Calculated properties

* monoclinic Mo₃O₁₂W (Pm): rev-vdW-DF2 computed energy band gap 1.34 eV
* bronze-phase O₂Ti, +2.4% uniaxial strain along [001]: AM05 computed energy band gap 2.71 eV; vs experimental value: O2Ti (O2Ti (B), C2/m): band gap 3.0 eV (n-type)
* S₃Sb₂, nanosheet: HSE06 computed energy band gap 1.12 eV
* WTaSTe3 (P3m1): LDA+SOC computed energy band gap 0.00 eV
* rhombohedral N₅Nb₂Zr₃ (R3̄m), at 3 GPa: LDA computed energy band gap 0.00 eV
* orthorhombic FeMnNi₅Pt (Immm): AM05 computed energy band gap 0.00 eV
* AlPO4 (I-4): GGA-PBEsol computed energy band gap 5.74 eV; vs experimental value: AlPO4 (phase not stated): optical gap 8.1 eV
* C15 Bi₂Rb, on the lattice of CsBi2: r²SCAN computed energy band gap 0.00 eV; vs experimental value: unstrained Bi2Rb (Fd-3m): band gap 0 eV (a metal, no gap)
* Sn2SbNbO6 (Pmm2): HSE06@PBE computed energy band gap 1.80 eV
* rock-salt BrCs (Fm3̄m): HSE06@PBE computed energy band gap 5.57 eV; vs experimental value: BrCs (Pm-3m): band gap 7.3 eV
* 3C-CSi (F4̄3m): GGA-PBE computed energy band gap 1.36 eV; vs experimental value: band gap 2.36 eV (3C, 298 K)
* monoclinic H₂KNaS₂ (Pm), -0.5% biaxial strain in the (001) plane: GW (G₀W₀@LDA) computed energy band gap 4.94 eV
* columbite-type O₂Sn: GGA-PBE computed energy band gap 0.94 eV; vs experimental value: O2Sn (Pbcn): band gap 3.74 eV (film, optical transmission)
* Cd3HgSTe3 (P3m1): rVV10 computed energy band gap 0.00 eV
* ScGa3Al2N6 (P3m1), at 4 GPa: HSE03 computed energy band gap 3.65 eV
* monoclinic C₂NbTa (C2/m), C2/m order: r²SCAN+SOC computed energy band gap 0.00 eV